Calculated properties

At the mTASK level, FeNi₉Cu₂ (P4/mmm) (under uniaxial strain of -2.4% in the [001] direction) shows a mean density of states in a window of roughly ±0.4 eV centred on EF of 0.838 states/eV per atom, a spin polarisation in the vicinity of the Fermi level of -67.41 % and a maximum spin magnetic moment on a single atom of 3.310 μ_B. According to DFT-r2SCAN, V₁₁Cr (Cmmm) has a mean density of states in a window of roughly ±0.4 eV centred on EF of 1.477 states/eV per atom. According to DFT-PBEsol, CrSn2 (Fddd) has a mean density of states in a window of roughly ±0.4 eV centred on EF of 0.828 states/eV per atom. At the DFT-PBEsol level, ordered Ti₅Ta₀.₅Nb₀.₅ (C2/m) shows a mean density of states in a window of roughly ±0.4 eV centred on EF of 1.543 states/eV per atom. At the DFT-PBEsol level, Nb₁₁W (Immm) (at a pressure of 20 GPa) shows a mean density of states in a window of roughly ±0.4 eV centred on EF of 1.177 states/eV per atom. According to DFT-PBEsol, CoNi₄Fe₃ (I4/mmm) (at the lattice parameters of CoPt₄Fe₃) (remark: doubtful) has a mean density of states in a window of roughly ±0.4 eV centred on EF of 1.009 states/eV per atom, a spin polarisation in the vicinity of the Fermi level of -64.21 % and a maximum spin magnetic moment on a single atom of 2.991 μ_B. According to DFT-HSE06, NiPdIn2 (Pmmm) (P4/mmm order) has a mean density of states in a window of roughly ±0.4 eV centred on EF of 0.303 states/eV per atom. At the r2SCAN+rVV10 level, Sn4S3SeTe4 (P3m1) (remark: doubtful) shows a mean density of states in a window of roughly ±0.4 eV centred on EF of 0.505 states/eV per atom. At the BLYP level, Zr₇W₆O₃₀ (P3) (at the lattice parameters of Ti₇W₆O₃₀) shows a mean density of states in a window of roughly ±0.4 eV centred on EF of 0.236 states/eV per atom. At the r2SCAN+SOC level, Sc₃SnO₂ (P6₃/mmc) (shear strain of +0.75% between the [0001] and [1-100] directions) shows a mean density of states in a window of roughly ±0.4 eV centred on EF of 0.460 states/eV per atom. According to r2SCAN-L, Ag₃GeS₄ (Pmn2₁) (under uniaxial strain of -1% in the [001] direction) has a mean density of states in a window of roughly ±0.4 eV centred on EF of 0.634 states/eV per atom. At the HSE12 level, V₂FePt₉ (P4/mmm) (remark: doubtful: the cell isn't fully relaxed) shows a mean density of states in a window of roughly ±0.4 eV centred on EF of 0.330 states/eV per atom, a spin polarisation in the vicinity of the Fermi level of -3.88 % and a maximum spin magnetic moment on a single atom of 3.937 μ_B. According to DFT-r2SCAN, GeZr₆C₆Sn (R3m) has a mean density of states in a window of roughly ±0.4 eV centred on EF of 0.224 states/eV per atom. According to GAM, CrHfCN (Imma) has a mean density of states in a window of roughly ±0.4 eV centred on EF of 0.347 states/eV per atom, a spin polarisation in the vicinity of the Fermi level of 64.81 % and a maximum spin magnetic moment on a single atom of 2.810 μ_B. According to r2SCAN+D3(BJ), C₈H₆N₂O₂Te₄ (P-1) ((010) plane strained biaxially by +1.5%) has a mean density of states in a window of roughly ±0.4 eV centred on EF of 0.088 states/eV per atom, an E(ε) − E(0) of 0.536 meV atom⁻¹ and a ⟨σ∥⟩ (tension positive) of 0.338 GPa. According to MS-B86bl, Zr₄NiPt₃Ge₄ (Pm) has a mean density of states in a window of roughly ±0.4 eV centred on EF of 0.318 states/eV per atom. According to DFT-r2SCAN, VAu₄ (C2/m) ((100) plane strained biaxially by +1%) has a mean density of states in a window of roughly ±0.4 eV centred on EF of 0.451 states/eV per atom, a maximum spin magnetic moment on a single atom of 2.457 μ_B, an E(ε) − E(0) of 1.548 meV atom⁻¹ and a ⟨σ∥⟩ (tension positive) of 1.416 GPa. In the lab, unstrained VAu4 (I4/m) shows an ordered moment of 1 μB (for V, pulsed-field magnetization). According to DFT-r2SCAN, RhCo₂Ir₉ (P4/mmm) (at the lattice parameters of RhCo₂Ni₉) has a mean density of states in a window of roughly ±0.4 eV centred on EF of 0.868 states/eV per atom. According to DFT-r2SCAN, MnCo₂Pd₈ (C2/m) has a mean density of states in a window of roughly ±0.4 eV centred on EF of 0.721 states/eV per atom, a spin polarisation in the vicinity of the Fermi level of -44.38 % and a maximum spin magnetic moment on a single atom of 4.106 μ_B. At the BLYP level, Ga₄Al₂N₃AsP₂ (R3) shows a mean density of states in a window of roughly ±0.4 eV centred on EF of 0.079 states/eV per atom. At the rev-vdW-DF2 level, niobium disulphide (C2/m) shows a mean density of states in a window of roughly ±0.4 eV centred on EF of 0.514 states/eV per atom. At the vdW-DF-cx level, copper(I) hexafluoroantimonate (R-3) shows a mean density of states in a window of roughly ±0.4 eV centred on EF of 0.386 states/eV per atom and a maximum spin magnetic moment on a single atom of 0.030 μ_B. At the DFT-PBEsol level, W₃MoCu₂Al₁₀ (P4/mmm) (remark: doubtful: the average over energy may be far from the value at the Fermi level itself, and can even change the other way) shows a mean density of states in a window of roughly ±0.4 eV centred on EF of 0.179 states/eV per atom. At the DFT-PBEsol level, Ag₂NiRhAl₂ (P4mm) (at a pressure of 5 GPa) shows a mean density of states in a window of roughly ±0.4 eV centred on EF of 0.582 states/eV per atom.